First-principles data

Task: estimate the rev-vdW-DF2 result for monoclinic ordered Sn0.25Ge0.75Se in Pm, No. 6.
Answer: hole eff. mass (directional harmonic avg.) 0.370 mₑ

Task: estimate the GLLB-SC result for cubic ZnS.
Answer: hole eff. mass (directional harmonic avg.) 0.409 mₑ
When it is measured, the hole mass is 0.59 m_e (zincblende, 300 K).

Task: estimate the PBE result for Ca3AsPO8 in R3m (+3% uniaxial strain along [11-20], other dimensions held) (remark: doubtful).
Answer: hole eff. mass (directional harmonic avg.) 3.040 mₑ

Q: What does r2SCAN give for monoclinic NbTaO5 in Cm, No. 8 (-0.75% biaxial strain in the (001) plane)?
A: The hole eff. mass (directional harmonic avg.) is 1.266 mₑ, the E_strained − E_unstrained is 0.948 meV atom⁻¹ and the average in-plane stress (tensile positive) is -1.369 GPa.

Task: estimate the LAK result for rock-salt SrS in Fm-3m (+2% uniaxial strain along [001]).
Answer: hole eff. mass (directional harmonic avg.) 0.611 mₑ, E_strained − E_unstrained 3.407 meV atom⁻¹ and uniaxial stress (+ tensile, − compressive) 2.062 GPa

Q: What does optB88-vdW give for hexagonal LiCsO in P6_3/mmc, No. 194?
A: The hole eff. mass (directional harmonic avg.) is 0.832 mₑ, the Voigt–Reuss–Hill shear modulus is 23.61 GPa, the Young's modulus (Voigt–Reuss–Hill average) is 59.84 GPa, the C11 is 81.73 GPa and the C12 is 31.48 GPa.

Q: What does r2SCAN give for tetragonal ordered SrHf0.5Zr0.5O3 in I4/m, No. 87?
A: The hole eff. mass (directional harmonic avg.) is 2.314 mₑ.

Task: estimate the LDA result for monoclinic Ti2SnPb3O9 in Cm, No. 8 (-1% uniaxial strain along [010]) (remark: doubtful: the cell may not be fully relaxed).
Answer: hole eff. mass (directional harmonic avg.) 0.572 mₑ, E_strained − E_unstrained 0.918 meV atom⁻¹ and uniaxial stress (+ tensile, − compressive) -2.369 GPa

Task: estimate the r2SCAN+rVV10 result for orthorhombic AlGaInN3 in Cmc2_1, No. 36 (remark: doubtful).
Answer: hole eff. mass (directional harmonic avg.) 0.591 mₑ

Q: What does rev-vdW-DF2 give for portlandite CaH2O2?
A: The hole eff. mass (directional harmonic avg.) is 1.255 mₑ, the Voigt–Reuss–Hill shear modulus is 23.24 GPa, the Young's modulus (Voigt–Reuss–Hill average) is 57.98 GPa, the C11 is 106.2 GPa and the C12 is 33.27 GPa.
As measured, CaH2O2 (P-3m1) has a shear modulus of 20.9 GPa (single crystal, Brillouin scattering), a Young's modulus of 51.4 GPa (single crystal, Brillouin scattering), a C11 of 102.8 GPa (single crystal, Brillouin scattering) and a C12 of 32 GPa (portlandite, single crystal, Brillouin spectroscopy).

Task: estimate the PBE result for rhombohedral ordered PbS0.6Te0.4 in R-3m, No. 166 (+1.6% biaxial strain in the (0001) plane).
Answer: hole eff. mass (directional harmonic avg.) 0.144 mₑ, E_strained − E_unstrained 3.354 meV atom⁻¹ and average in-plane stress (tensile positive) 1.102 GPa

Task: estimate the PBEsol result for rhombohedral ordered GaP0.8As0.2 in R3m, No. 160 (+1.6% uniaxial strain along [1-100]).
Answer: hole eff. mass (directional harmonic avg.) 0.188 mₑ, E_strained − E_unstrained 2.153 meV atom⁻¹ and uniaxial stress (+ tensile, − compressive) 2.095 GPa